Benchmark for LuCo3B2 (P6/mmm)

Debye temperature
- calculated, PBE+D3: 568 K
- calculated, AM05: 573 K
- calculated, vdW-DF-cx: 563 K
- calculated, vdW-DF2: 507 K
- calculated, BLYP: 512 K
- calculated, DFT-PBEsol: 563.2 K
- calculated, optB86b-vdW: 556 K
- calculated, DFT-PBE: 550 K
- calculated, DFT (LDA): 579 K
- calculated, rVV10: 545 K
- calculated, r2SCAN+D4: 583 K
- calculated, RPBE: 539 K
- calculated, DFT-r2SCAN: 576 K
- calculated, r2SCANh: 562 K
- measured: 476 K (calorimetric, specific heat)

Band gap
- calculated, WC: 0.00 eV
- calculated, DFT-HSE06: 0.00 eV
- calculated, DFT-r2SCAN: 0.00 eV
- calculated, PBEsol+SOC: 0.00 eV
- calculated, LAK: 0.00 eV
- calculated, PBEsol+DMFT: 0.00 eV
- calculated, DFT-PBE: 0.00 eV
- calculated, PW91: 0.00 eV
- calculated, DFT-PBEsol: 0.00 eV
- calculated, revTPSS: 0.00 eV
- calculated, DFT (LDA): 0.00 eV
- calculated, r2SCAN+rVV10: 0.00 eV
- calculated, HSE12s: 0.00 eV
- measured: 0 eV (a metal, no gap)

Lattice constant c
- calculated, PBE0: 2.932 Å
- calculated, r2SCAN0: 2.973 Å
- calculated, revPBE: 3.028 Å
- calculated, RPBE: 3.034 Å
- calculated, DFT-PBEsol: 2.98 Å
- calculated, DFT (LDA): 2.947 Å
- calculated, DFT-PBE: 3.001 Å
- calculated, revPBE+D3: 2.968 Å
- calculated, vdW-DF2: 3.062 Å
- calculated, BLYP: 3.038 Å
- calculated, PBE+D3: 2.978 Å
- calculated, DFT-HSE06: 2.977 Å
- calculated, DFT-r2SCAN: 2.956 Å
- calculated, AM05: 2.992 Å
- measured: 3.035 Å (diffraction)